DFT results

PET-OMAD-S (machine-learned potential) gives Nb4CoSi (P4/mcc) a V/N of 15.6 A^3/atom.

As measured, MoO3 (Pnma) has a volume of 12.68 Å³/atom (293 K, diffraction). r2SCAN gives MoO$_{3}$ (molybdic oxide) (P4/nmm) a V/N of 14.2 A^3/atom.

PBEsol gives ordered Hf$_{0.5}$Zr$_{0.5}$O$_{2}$ (I4$_{1}$/a) a V/N of 11.0 A^3/atom.

Measurements on C (Fd-3m) find a volume of 5.67 Å³/atom (293 K, diffraction). r2SCAN predicts that BC8 carbon has a V/N of 5.6 A^3/atom.

PBEsol predicts that PbBiFeTiO6 (Imm2) has a V/N of 13.1 A^3/atom.

PBEsol gives AlAs$_{3}$Ga$_{3}$P (Cm) a V/N of 22.1 A^3/atom.

Measurements on ZnTe (F-43m) find a volume of 28.22 Å³/atom (diffraction). PET-OMAD-S (machine-learned potential) predicts that ZnTe (zinc telluride) (F-43m) has a V/N of 28.0 A^3/atom.

r2SCAN predicts that ilmenite-type magnesium metastannate has a V/N of 11.3 A^3/atom.

SevenNet-0 (machine-learned potential) predicts that MoOS (F-43m) has a V/N of 13.3 A^3/atom.

PBEsol predicts that CdZnSnGeO6 (R3) has a V/N of 11.3 A^3/atom.

PBE gives BiSeCl (bismuth selenide chloride) (Pnma) a V/N of 34.8 A^3/atom.

Experimentally, RuAl (Pm-3m) has a volume of 13.39 Å³/atom (diffraction). r2SCAN predicts that CsCl-type ruthenium monoaluminide has a V/N of 13.3 A^3/atom.

PBEsol gives ClLi$_{4}$N (R-3m) a V/N of 12.3 A^3/atom.

PBEsol gives Br$_{2}$CuLi (Pmn2$_{1}$) a V/N of 23.0 A^3/atom.

PBE predicts that Si7Ge (P-43m) has a V/N of 20.9 A^3/atom.

r2SCAN+D3(BJ)-ATM predicts that GeN$_{2}$OSi (P2$_{1}$) has a V/N of 12.7 A^3/atom.